DFT-PBE gives RuRhAl2 (P4/mmm, No. 123) (ε = +2% along [110], all other strain components zero) (remark: without LO-TO splitting) a highest optical phonon frequency at Γ of 363 cm⁻¹.

MACE-MPA-0 (machine-learned potential) predicts that Co3Ni2Si10 (R-3m, No. 166) (remark: without LO-TO splitting) has a highest optical phonon frequency at Γ of 357 cm⁻¹.

GFN1-xTB (tight binding) predicts that Ge3Si (C2/m, No. 12) (ε = +3% along [001], all other strain components zero) (remark: without LO-TO splitting) has a highest optical phonon frequency at Γ of 393 cm⁻¹.

DFT (LDA) predicts that RuNi (P4/mmm, No. 123) (strained +4.5% in shear between [001] and [100]) (remark: without LO-TO splitting) has a highest optical phonon frequency at Γ of 266 cm⁻¹.

r²SCAN+D3(BJ) predicts that BaNaAgSnSe4 (C2, No. 5) (remark: without LO-TO splitting) has a highest optical phonon frequency at Γ of 239 cm⁻¹.

DFT-PBE predicts that cinnabar-type HgTe (-2% (0001) biaxial strain) (remark: without LO-TO splitting) has a highest optical phonon frequency at Γ of 165 cm⁻¹. As measured, HgTe (zinc blende, F-43m) has a highest zone-centre phonon of 116 cm⁻¹ (film, 1.5 K, resonant Raman scattering).

PBE+D3(BJ) predicts that trigonal Se (P3221, No. 154) (remark: without LO-TO splitting) has a highest optical phonon frequency at Γ of 203 cm⁻¹. When it is measured, the highest zone-centre phonon is 233 cm⁻¹ (trigonal, vibrational spectroscopy).

CHGNet 0.3.0 (machine-learned potential) gives MgZn5Se3Te3 (P3m1, No. 156) (strained +2.25% in shear between [11-20] and [0001]) (remark: without LO-TO splitting) a highest optical phonon frequency at Γ of 251 cm⁻¹.

PBE+D3(BJ) predicts that Sb2Te3 (R-3m) (-0.75% uniaxial strain along [11-20]) (remark: without LO-TO splitting) has a highest optical phonon frequency at Γ of 169 cm⁻¹. In experiments on unstrained Sb2Te3 (rhombohedral, R-3m), the highest zone-centre phonon is 165 cm⁻¹ (Raman spectroscopy).

MACE-MPA-0 (machine-learned potential) predicts that Ag2HgO2 (I4/mmm, No. 139) (remark: without LO-TO splitting) has a highest optical phonon frequency at Γ of 494 cm⁻¹.

RPBE gives rhombohedral GeTe (remark: without LO-TO splitting) a highest optical phonon frequency at Γ of 148 cm⁻¹. As measured, it has a highest zone-centre phonon of 123 cm⁻¹ (Raman).

PET-OMat-S (machine-learned potential) predicts that Al3C2F (P-4m2, No. 115) (remark: without LO-TO splitting) has a highest optical phonon frequency at Γ of 588 cm⁻¹.

PET-OMAD-S+D3(BJ) (machine-learned potential) gives KMgLaTeO6 (F-43m, No. 216) (remark: without LO-TO splitting) a highest optical phonon frequency at Γ of 810 cm⁻¹.

PET-MAD-S 1.6 (machine-learned potential) gives CuInSe2 (P3m1, No. 156) (ε_biax = +2% in the (0001) plane, all other strains zero) (remark: without LO-TO splitting) a highest optical phonon frequency at Γ of 227 cm⁻¹. Measurements on unstrained CuInSe2 (I-42d) find a highest zone-centre phonon of 212 cm⁻¹ (unpolarised far-infrared reflectivity).

PET-OMat-S (machine-learned potential) gives Nb2Ge (P-3m1) (remark: without LO-TO splitting) a highest optical phonon frequency at Γ of 268 cm⁻¹.

DFT-PBE gives Ga4PAs2Sb (Pmm2, No. 25) (remark: without LO-TO splitting) a highest optical phonon frequency at Γ of 334 cm⁻¹.

PET-OMat-S (machine-learned potential) predicts that Ga (Cmce, No. 64) (remark: without LO-TO splitting) has a highest optical phonon frequency at Γ of 221 cm⁻¹. Experiment gives it a highest zone-centre phonon of 246 cm⁻¹ (Raman scattering).

MACE-MPA-0 (machine-learned potential) predicts that CdHgSeTe (P3m1) (remark: without LO-TO splitting) has a highest optical phonon frequency at Γ of 171 cm⁻¹.

DFT-PBEsol predicts that Cu2AuSb (F-43m, No. 216) (remark: without LO-TO splitting) has a highest optical phonon frequency at Γ of 109 cm⁻¹.

SevenNet-0 (machine-learned potential) gives CuGaO2 (P3m1, No. 156) (remark: without LO-TO splitting) a highest optical phonon frequency at Γ of 563 cm⁻¹. Measurements on CuGaO2 (rhombohedral delafossite, R-3m) find a highest zone-centre phonon of 729 cm⁻¹ (Raman spectroscopy).

PET-OMat-S (machine-learned potential) predicts that ZrTiWN3 (P3m1) (remark: without LO-TO splitting) has a highest optical phonon frequency at Γ of 574 cm⁻¹.

DFT-PBE predicts that GeSi3 (P3m1, No. 156) (-2% (10-10) biaxial strain) (remark: without LO-TO splitting) has a highest optical phonon frequency at Γ of 495 cm⁻¹. In experiments on Si0.75Ge0.25 (diamond-type random alloy, Fd-3m), the highest zone-centre phonon is 502 cm⁻¹ (film, 300 K, Raman scattering).

PET-OMat-S (machine-learned potential) predicts that InGa2As2Bi (P3m1, No. 156) (remark: without LO-TO splitting) has a highest optical phonon frequency at Γ of 225 cm⁻¹.

DFT-PBEsol predicts that CsCdCl3 (R3m, No. 160) (cell parameters taken from CsGeCl3) (remark: without LO-TO splitting) has a highest optical phonon frequency at Γ of 208 cm⁻¹.